DFT results

Formula & Symmetry & Case & expt. & Method & Atomic volume [Å³ per atom] \\
\hline
Al$_2$PAs & P3m1 & - & - & revTPSS & 21.7 \\
Cd$_2$Zn$_3$S$_4$Se & R3m & - & - & rev-vdW-DF2 & 23.0 \\
TbTe & P$\bar{6}$m2 & - & TbTe (Fm-3m): volume 28.51 Å³/atom (diffraction) & SevenNet-l3i5 (machine-learned potential) & 29.9 \\
HfZrTi$_2$Si$_2$Ge$_2$ & Pm & ε$_{biax}$ = -2% in the (100) plane & - & DFT (r2SCAN) & 16.3 \\